{"formula": "rhombohedral aluminium oxide (Al2O3)", "sg": "R3m, rhombohedral", "case": "-1.5% (0001) biaxial strain", "xc": "r²SCAN", "remark": "without LO-TO splitting", "maximum zone-center phonon frequency (no LO-TO splitting) [cm-1]": 940, "measured": "unstrained Al2O3 (corundum, R-3c): highest zone-centre phonon 751 cm⁻¹ (ceramic, Raman backscattering)"}
{"formula": "hexagonal Sn2PbSi", "sg": "P-6m2, hexagonal", "xc": "PBEsol", "min. optical phonon freq. at Γ (imag. as negative) [cm-1]": 17.33}
{"formula": "YPd4CuGa2", "sg": "P4/mmm", "xc": "PBEsol", "bulk modulus [GPa]": 146}
{"formula": "tetragonal MgHf2Ti", "sg": "P4/mmm, tetragonal", "xc": "LAK", "cell volume per atom [Å^3/atom]": 21.8}
{"formula": "tetragonal LaRhAl4Si2", "sg": "P4/mmm, tetragonal", "xc": "PET-OMAD-S (machine-learned potential)", "cell volume per atom [Å^3/atom]": 17.8}
{"formula": "orthorhombic Rb2MgI3Cl", "sg": "Immm, orthorhombic", "xc": "HSE06", "calculated lowest direct band-gap energy E_dir [eV]": 4.239}
{"formula": "monoclinic tantalum diphosphide (TaP2)", "sg": "C2/m, monoclinic", "xc": "LDA", "cell volume per atom [Å^3/atom]": 15.3}
{"formula": "orthorhombic Zn5S4Te", "sg": "Imm2, orthorhombic", "xc": "PBEsol", "cell volume per atom [Å^3/atom]": 20.7}
{"formula": "rhombohedral GaAlP2", "sg": "R3m, rhombohedral", "case": "+1.5% biaxial (0001) strain at constant perpendicular cell length", "xc": "GFN1-xTB (tight binding)", "elastic strain energy [meV per atom]": 5.104, "average in-plane stress (σxx + σyy)/2 (tensile > 0) [GPa]": 2.397}
{"formula": "monoclinic LaYSbSe", "sg": "P2/m, monoclinic", "xc": "HSE06", "polycrystalline longitudinal sound velocity [km s⁻¹]": 4.389, "aggregate shear-wave velocity VS [km s⁻¹]": 2.500, "elastic-constant Debye temperature TD [K]": 268.7}
{"formula": "tetragonal RuNi2Al3", "sg": "P4/mmm, tetragonal", "xc": "PBEsol", "density of states N(E) averaged over approximately EF ± 0.4 eV [states/eV per atom]": 0.398}
{"formula": "VHfTaC3", "sg": "P-3m1", "xc": "PBEsol", "bulk modulus [GPa]": 298}
{"formula": "In2Ga4NP4As", "sg": "P1", "case": "-1% biaxial strain in the (100) plane", "xc": "r²SCAN+rVV10", "elastic strain energy [meV per atom]": 2.049, "average in-plane stress (σxx + σyy)/2 (tensile > 0) [GPa]": -1.631}
{"formula": "TeSe2", "sg": "C2", "case": "-0.75% biaxial strain in the (010) plane", "xc": "rev-vdW-DF2", "elastic strain energy [meV per atom]": 0.667, "average in-plane stress (σxx + σyy)/2 (tensile > 0) [GPa]": -0.504}
{"formula": "monoclinic Ba8SiGe3O16", "sg": "Pm, monoclinic", "xc": "SevenNet-0 (machine-learned potential)", "ω_max(Γ) of the simulation cell [cm-1]": 851.9, "alloy formation enthalpy from the Pnma parent compounds Ba2SiO4 and Ba2GeO4 [meV per atom]": 2.018}
{"formula": "monoclinic InGaAsP", "sg": "Cc, monoclinic", "xc": "SCAN+rVV10", "cell volume per atom [Å^3/atom]": 23.8}
{"formula": "cubic Ca3Zn", "sg": "Pm-3m, cubic", "case": "using the Ca3Mg cell parameters", "xc": "PBEsol", "remark": "without LO-TO splitting", "maximum zone-center phonon frequency (no LO-TO splitting) [cm-1]": 192}
{"formula": "tetragonal PtCu2Ga", "sg": "P4/mmm, tetragonal", "xc": "BLYP", "enthalpy of formation [eV per atom]": -0.24}
{"formula": "tetragonal SrTa2Si2C", "sg": "P4/mmm, tetragonal", "xc": "SOGGA11", "bulk modulus [GPa]": 120}
{"formula": "monoclinic Sr2SnPbSi", "sg": "Pm, monoclinic", "case": "+2.4% (010) biaxial strain", "xc": "HSE12s", "density of states N(E) averaged over approximately EF ± 0.2 eV [states/eV per atom]": 0.389, "elastic strain energy [meV per atom]": 10.40, "average in-plane stress (σxx + σyy)/2 (tensile > 0) [GPa]": 2.013}
{"formula": "orthorhombic Y2RuNiZn", "sg": "Imm2, orthorhombic", "case": "+2% (001) biaxial strain", "xc": "PBEsol", "calculated band gap [eV]": 0.00}
{"formula": "orthorhombic FrRb3Br4", "sg": "Cmmm, orthorhombic", "xc": "TM", "electron effective mass m* [m_0]": 0.39}
{"formula": "Ga4C3", "sg": "R-3m", "xc": "LDA", "calculated band gap [eV]": 0.16}
{"formula": "monoclinic NaSr2LaTe4", "sg": "P2/m, monoclinic", "xc": "r²SCAN", "min. optical phonon freq. at Γ (imag. as negative) [cm-1]": 48.42}
{"formula": "trigonal Hf2Ru", "sg": "P-3m1, trigonal", "xc": "r²SCAN", "cell volume per atom [Å^3/atom]": 18.3}
{"formula": "rhombohedral V2CuC", "sg": "R3m, rhombohedral", "case": "using the V2RhC cell parameters", "xc": "r²SCAN", "density of states N(E) averaged over approximately EF ± 0.2 eV [states/eV per atom]": 0.895, "Fermi velocity averaged over the Fermi surface [10⁵ m/s]": 2.402, "orientationally averaged unscreened plasma frequency [eV]": 4.015, "intraband plasma energy for polarisation parallel to the basal plane [eV]": 4.047, "bare c-axis plasma frequency ωp,c [eV]": 3.951, "ρ0λ averaged over transport directions [10⁻¹⁶ Ω m²]": 8.609}
{"formula": "cubic platinum diarsenide (PtAs2)", "sg": "Pa-3, cubic", "xc": "LDA", "cell volume per atom [Å^3/atom]": 17.5, "measured": "volume 17.70 Å³/atom (diffraction)"}
{"formula": "trigonal Mg2HgZn5Se8", "sg": "P3m1, trigonal", "case": "uniaxial strain ε = -1.5% along [11-20]", "xc": "HSE06", "calculated band gap [eV]": 1.47}
{"formula": "tetragonal NaK2Br3", "sg": "I4/mmm, tetragonal", "xc": "LDA", "bulk modulus [GPa]": 24}
{"formula": "orthorhombic MgCd2Zn2S5", "sg": "Imm2, orthorhombic", "case": "-0.5% (001) biaxial strain", "xc": "PBEsol", "elastic strain energy [meV per atom]": 0.221, "average in-plane stress (σxx + σyy)/2 (tensile > 0) [GPa]": -0.324}
{"formula": "orthorhombic SrLaAuS3", "sg": "Cmcm, orthorhombic", "case": "using the SrYAuS3 cell parameters", "xc": "vdW-DF", "calculated lowest direct band-gap energy E_dir [eV]": 1.841}
{"formula": "rhombohedral MgCd2Hg2Te5", "sg": "R3m, rhombohedral", "xc": "r²SCAN", "enthalpy of formation [eV per atom]": -0.51}